DFT results

Compound, Symmetry, Theory, Electronic permittivity, Refractive index, Birefringence, Reflectance below the gap, Electronic polarisability [Å³ per formula unit], expt.
Ga₂Se₃, "I4₁md, tetragonal", DFT-HSE06, 5.41, 2.33, 0.067, 0.159, 19.4, Ga2Se3 (F-43m): refractive index 2.7 (Wemple-DiDomenico fit to the index from reflectance below the gap); Ga2Se3 (phase not stated): electronic permittivity 8.9